Simulation summary

Q: What does r2SCAN give for the (0001) surface of ScCuSn in P6₃mc?
A: The E_surf is 1.6 J/m².

Q: What does HSE (33% exact exchange) defect energies in mass action give for GaP–GaAs alloy (20% GaAs) doped with Be to 10^18.95 cm⁻³ and grown at 1000 °C at anion share 0.45 (remark: in holes, at the solubility limit)?
A: The base-10 logarithm of the doping limit per cm³ is 19.57.

Q: What does PBE give for LaAu in Pnma?
A: The average volume per atom is 28 Å^3/atom.

Q: What does r2SCAN give for USb₂ in P4/nmm?
A: The mass density is 9.53 g cm⁻³, the energy above the convex hull of competing phases is -47 meV atom⁻¹, the cohesive energy (E_coh) is 4.07 eV per atom and the electronic density of states at the Fermi level N(E_F) is 0.50 per eV per atom.
Experiment gives it a density of 10.04 g/cm³ (tetragonal).

Q: What does r2SCAN give for B2 HfOs?
A: The mass density is 17.99 g cm⁻³, the energy above the convex hull of competing phases is -245 meV atom⁻¹, the cohesive energy (E_coh) is 8.03 eV per atom and the electronic density of states at the Fermi level N(E_F) is 0.13 per eV per atom.

Task: estimate the r²SCAN+rVV10 result for TaWMo in Fmm2.
Answer: mass density 15.67 g cm⁻³, cohesive energy (E_coh) 7.66 eV per atom and electronic density of states at the Fermi level N(E_F) 0.45 per eV per atom

Q: What does PBE give for Y₃ThN₄ in R3̄m?
A: The total magnetic moment per atom is 0.0 μB per atom.

Q: What does NEVPT2 give for ZnSbAsO₆ in P312?
A: The Ni²⁺ ³T_2 absorption band energy is 0.69 eV, the Ni²⁺ ³A_2 → ³T_1(F) transition energy is 1.18 eV and the Ni²⁺ ³T_1(P) band position is 2.92 eV.

Task: estimate the DFT code (PBE-D3) result for beryllium zeolitic imidazolate framework with fluorine in the 2-position and hydrogen in the 4,5-positions.
Answer: elastic modulus under isotropic strain 9.53 GPa, low-frequency dielectric constant 2.05 and largest cavity diameter 10.1 Å

Q: What does r2SCAN give for Pb2TeO5 in C2/c?
A: The average volume per atom is 15 Å^3/atom.
When it is measured, the volume is 14.66 Å³/atom (diffraction).

Q: What does PBE give for orthorhombic WP₂?
A: The total magnetic moment per atom is 0.0 μB per atom.

Task: estimate the r²SCAN+rVV10 result for Cs₂ThI₆ in P3̄m1.
Answer: E_form -1.6 eV per atom

Task: estimate the RPBE result for the (101) surface of θ-CuGa₂ in P4/mmm (remark: relaxed again to a volume 9% larger than its try's).
Answer: DFT-RPBE CH₃ adsorption energy 0.75 eV

Q: What does our DFT code (PBEsol) give for Si: silicon with 3 C and 2 N added, structure db27e1?
A: The energy change from the start is -0.81 eV.

Q: What does r2SCAN give for LaZn₂ in Imma?
A: The E_form is -0.4 eV per atom.
In the lab, it shows a formation enthalpy of -101 kJ/mol (give or take 0.061, at 298 K, by solution calorimetry in tin).

Q: What does r²SCAN+rVV10 give for IrAsSe in P2₁3?
A: The mass density is 10.89 g cm⁻³, the energy above the convex hull of competing phases is 8 meV atom⁻¹ and the cohesive energy (E_coh) is 5.07 eV per atom.
As measured, IrAsSe (pyrite-type derivative) has a density of 10.97 g/cm³ (298 K, X-ray density).

Q: What does DD-r²SCANH with spin-orbit coupling give for anti-CdCl2-type Cs₂O?
A: The computed energy gap is 3.1 eV.
Experimentally, Cs2O (R-3m) has a band gap of 2.0 eV.

Q: What does r2SCAN give for LaTaC2 in P4/nmm?
A: The mass density is 8.63 g cm⁻³, the cohesive energy (E_coh) is 7.24 eV per atom and the electronic density of states at the Fermi level N(E_F) is 0.062 per eV per atom.

Q: What does r²SCAN+rVV10 give for the (001) surface of Tl(BF4)F2 in P21/c?
A: The semilocal IP is 11.21 eV and the semi-local DFT electron affinity (EA) is 8.48 eV.

Task: estimate the r2SCAN result for Ca2CuO2Cl in R-3m.
Answer: total magnetic moment per atom 0.0 μB per atom

Task: estimate the r2SCAN result for Cs3YAsO3(AsO4) in P3m1.
Answer: average volume per atom 20 Å^3/atom

Q: What does r²SCAN+D4 give for CuScTe₂ in I4̄2d?
A: The mass density is 5.03 g cm⁻³ and the energy above the convex hull of competing phases is 202 meV atom⁻¹.

Q: What does r2SCAN give for AcGaSi in P-6m2?
A: The mass density is 7.35 g cm⁻³, the cohesive energy (E_coh) is 4.38 eV per atom and the electronic density of states at the Fermi level N(E_F) is 0.267 per eV per atom.

Task: estimate the VASP (PBE, initial state) result for the +0.5%-strained surface terminated by HO–Si–CH₂–Si(O)(O)–OH dimers.
Answer: shift of the oxygen 1s core level -0.91 eV and shift in 2p binding energy of the Si atom on the right 1.44 eV

Q: What does VASP (PBE) give for mixed Br/Cl-terminated 3C-SiC(111) (Si face, Br:Cl = 2:1, ε = −2.5%)?
A: The grafting energy is 0.423 eV per site.

Task: estimate the r2SCAN result for HfO2: monoclinic HfO2 with 1 Mg and 1 O added, in charge state +2, structure a2a6f1.
Answer: energy change from the start -0.37 eV

Task: estimate the PBEsol result for LaCuAs2 in P4/nmm.
Answer: E_form -0.9 eV per atom

Q: What does r²SCAN+rVV10 give for Sc₃Te₄Cl in C2/m?
A: The total magnetic moment per atom is 0.0 μB per atom.

Q: What does DD-r²SCANH with spin-orbit coupling give for cubic perovskite CsMgCl3 in Pm-3m?
A: The excess of the smallest direct bandgap over the fundamental bandgap at the DD-r2SCANH level is 0.17 eV.

Task: estimate the r2SCAN result for CoIrBe₂ in Fm3̄m.
Answer: E_form -0.4 eV per atom

Task: estimate the r2SCAN result for Zr₂Os₃Ir in Cmcm.
Answer: mass density 15.64 g cm⁻³, energy above the convex hull of competing phases 14 meV atom⁻¹, cohesive energy (E_coh) 7.67 eV per atom and electronic density of states at the Fermi level N(E_F) 0.79 per eV per atom

Task: estimate the PET-MAD, harmonic (on a structure that the potential relaxed and DFT didn't) result for LiInO₂ in R3̄m (element: Li).
Answer: MLIP-predicted lowest ω_opt(Γ) (< 0 if imaginary) 102 1/cm, highest Γ-point phonon frequency without LO-TO splitting (machine-learning potential) 509 1/cm, MLIP-predicted frequency of the softest cell-doubling mode (negative for an unstable mode) 55 1/cm and highest phonon wavenumber calculated with a machine-learning force field 585 1/cm